Computed values

We ran DFT-PBEsol on HgInGaTe₄ (I-4) and found that its electron band mass is 0.07 mₑ.
We ran PET-MAD-S 1.6+D3(BJ) (machine-learned potential) on 2H β-GaSe (-0.75% (0001) biaxial strain) and found that its min. optical phonon freq. at Γ (imag. as negative) is 18.34 cm^-1.
When ZrTiTa₂Si₄ (Pmm2) is calculated with DFT-r2SCAN, the E_f is -0.38 eV per atom.
We ran PET-OMat-S (machine-learned potential) on KEuAg₂As₂ (P-3m1) and found that its E_f is -0.56 eV per atom.
We ran DFT-PBEsol on FeCoPtNi (Pmmm) (+1.6% uniaxial strain along [001], other dimensions held) and found that its mean density of states in a window of roughly ±0.2 eV centred on E_F is 0.732 states/eV per atom, its spin polarization ratio near the Fermi energy is -48.11 %, its largest on-site spin moment is 2.903 Bohr magnetons and its strain energy is 2.823 meV/atom.
When In3Ga5N8 (P3m1) is calculated with HSE06@PBE, the calculated smallest valence-to-conduction band gap at the same k-point is 1.197 eV.
We ran GFN1-xTB (tight binding) on Bi2Se3 (Pnma) and found that its V/N is 25.2 Å^3/atom. Experiment gives Bi2Se3 (Pnma) a volume of 28.11 Å³/atom (diffraction).
We ran DFT-PBE on SiC (Imm2) and found that its V/N is 11.0 Å^3/atom. As measured, SiC (R3m) has a volume of 10.36 Å³/atom (diffraction).
When chalcopyrite CdSiAs₂ is calculated with SevenNet-l3i5+D3(BJ) (machine-learned potential) (remark: without LO-TO splitting), the highest phonon wavenumber at q = 0 (without LO–TO splitting) is 348 cm^-1.
When GaBiO₄ (P3₁21) (-3% (0001) biaxial strain) is calculated with DFT-PBE, the strain along the (0001) plane normal is 1.615 %.
We ran DFT-PBE on Mo₂CoNiSi₂ (R-3m) (remark: doubtful: it includes the strain energy of another functional's geometry) and found that its E_f is 0.10 eV per atom.
When paraelectric LiTaO₃ is calculated with mBJ, the calculated band gap E_g is 4.60 eV. In experiments on LiTaO3 (R3c), the band gap is 4.64 eV (optical absorption edge).
We ran MACE-MPA-0 (machine-learned potential) on Sr2HfTiO6 (Amm2) (+0.75% biaxial strain in the (001) plane) and found that its strain energy is 1.426 meV/atom and its mean in-plane normal stress in the tension-positive convention is 2.243 GPa.
We ran DFT-PBE on ZnInAl (P4mm) and found that its E_f is 0.15 eV per atom.
When Tl (P63/mmc) (-0.5% biaxial strain in the (0001) plane) is calculated with DFT-PBE (remark: doubtful: the k-mesh, or the interpolation on it, may be too coarse), the cell parameter along the c axis is 5.576 Å, the crystallographic density D_x is 10.85 g/cm³, the average nearest-neighbor distance is 3.477 Å, the minimum first-shell coordination distance d_min of Tl is 3.477 Å and the strain along the (0001) plane normal is 0.319 %. Experiment gives unstrained Tl (hcp, P63/mmc) a = 3.45, c = 5.51 Å (298 K). Experiment gives unstrained Tl (hex, P63/mmc) a density of 11.85 g/cm³.
We ran DFT-r2SCAN on Ag₃Cu₂NiSn₂ (Pmm2) and found that its mean density of states in a window of roughly ±0.2 eV centred on E_F is 0.337 states/eV per atom.
We ran MACE-MPA-0 (machine-learned potential) on Pt5SnSi (P4/mmm) and found that its V/N is 16.3 Å^3/atom.
We ran PBE+D3(BJ) on VReS₄ (P-6m2) and found that its V/N is 16.2 Å^3/atom.
When Zr₅AuSn₃ (P6₃/mcm) is calculated with DFT-PBEsol, the E_f is -0.67 eV per atom.
We ran GW (G0W0@PBE) on HCdOBr (P6₃mc) and found that its calculated band gap E_g is 3.25 eV.
When LaNdH₆ (R-3m) (-2% axial strain in the [11-20] direction) is calculated with DFT-PBE (remark: doubtful), the mean density of states in a window of roughly ±0.2 eV centred on E_F is 0.169 states/eV per atom and the spin polarization ratio near the Fermi energy is 85.79 %.
When LuYCo₄ (F-43m) (ε = +2% along [110], all other strain components zero) is calculated with DFT-PBE, the mean density of states in a window of roughly ±0.2 eV centred on E_F is 1.124 states/eV per atom, the spin polarization ratio near the Fermi energy is -68.56 %, the largest on-site spin moment is 1.176 Bohr magnetons, the strain energy is 2.974 meV/atom and the tension-positive uniaxial stress is 3.178 GPa.
We ran MACE-MPA-0 (machine-learned potential) on BeCd₃O₄ (Cm) and found that its V/N is 13.9 Å^3/atom.
We ran DFT-PBE on GaP (F-43m) (keeping the GaAs lattice) (remark: without LO-TO splitting) and found that its highest phonon wavenumber at q = 0 (without LO–TO splitting) is 292 cm^-1. Experimentally, unstrained GaP (zinc blende, F-43m) has a highest zone-centre phonon of 367 cm⁻¹ (Raman spectroscopy).